DFT results

Formula  Symmetry  System  Functional  Volume [Å³/atom]  experimental value
rhombohedral In3AlO6  R3  (10-10) in-plane biaxial strain of -2%  LDA  11.0  -
Pd2CoNiGe2Si2  Pm  -  MACE-MPA-0 (machine-learned potential)  14.1  -
monoclinic SnGe2Si3N8  Pm  -  PBEsol  11.9  -
zincblende HgS  -  -  r2SCAN+SOC  26.0  volume = 25.05 Å³/atom (diffraction)
rhombohedral PbZn4S4Se  R3m  -  PBEsol  22.2  -
tetragonal SrPd2As2  I4/mmm  -  PET-OMAD-S (machine-learned potential)  19.5  -
tetragonal Cu2GaAlSe4  I-4  +1.5% strain applied along the [100] axis  PBEsol  21.5  -
Sc2AlN3  Immm  +3% biaxial strain in the (001) plane  PBEsol  10.8  -
tetragonal Pb2NbZrO6  P4/mmm  -  SevenNet-0 (machine-learned potential)  14.4  -
monoclinic ReFeB8  C2/m  -  PET-OMat-S (machine-learned potential)  7.9  -
Ga2InAl2N5  R3m  +2% biaxial strain in the (0001) plane  SevenNet-l3i5 (machine-learned potential)  10.2  -
orthorhombic CoCu3  Cmmm  (001) in-plane biaxial strain of -1.5%  MEAM (force field)  11.6  -
cubic AlPt3  -  -  PBEsol  14.5  -
orthorhombic EuAlF4Cl  Pmmn  -  PBE+U  15.7  -
rhombohedral AlBN2  R3m  (0001) in-plane biaxial strain of +1%  PET-OMat-S (machine-learned potential)  8.5  -
orthorhombic SiGe  Pmma  (001) in-plane biaxial strain of +0.5%  Tersoff (force field)  21.4  -
orthorhombic MoNbAg2Al4  Pmm2  (100) in-plane biaxial strain of -1.6%  PET-MAD-S 1.6 (machine-learned potential)  15.7  -
hexagonal MnTe  P6_3/mmc  under 3 GPa  r2SCAN  23.3  MnTe (P63/mmc) at ambient pressure: volume = 25.20 Å³/atom (diffraction)
PdCu5Sn2  Pm  -0.5% uniaxial strain along [100]  PBEsol  14.2  -
monoclinic WReTe4  Pm  -  PBE+D3(BJ)  24.5  -
trigonal HfTe2  P-3m1  -  rev-vdW-DF2  29.8  -
SnCN2  R-3m  -  PBEsol  15.9  -
rhombohedral In7Te10  R32  (11-20) in-plane biaxial strain of -1.2%  PBEsol  34.9  unstrained In7Te10 (R32): volume = 35.52 Å³/atom (diffraction)
rhombohedral Sn2SeTe  R-3m  -  PBE  30.2  -
orthorhombic AgBiO2  Pmc2_1  (001) in-plane biaxial strain of -1%  PBE  16.7  -
WMoSeTe3  P3m1  at 3 GPa  LDA  21.7  -
InBPSb  Pmm2  -  PBE  22.0  -
trigonal LaAlO3  P3m1  -  LDA  12.6  LaAlO3 (Pm-3m): volume = 11.08 Å³/atom (diffraction)
Bi4AsO4I  C2/m  -  MACE-MPA-0 (machine-learned potential)  20.9  -
rhombohedral AlInN2  R-3m  -  rev-vdW-DF2  10.7  -
tetragonal CaPbTi2O6  P4/mmm  -  PBEsol  11.7  -
rhombohedral Mg2TiGeO6  R3  +1.6% strain applied along the [0001] axis  MACE-MPA-0 (machine-learned potential)  10.5  -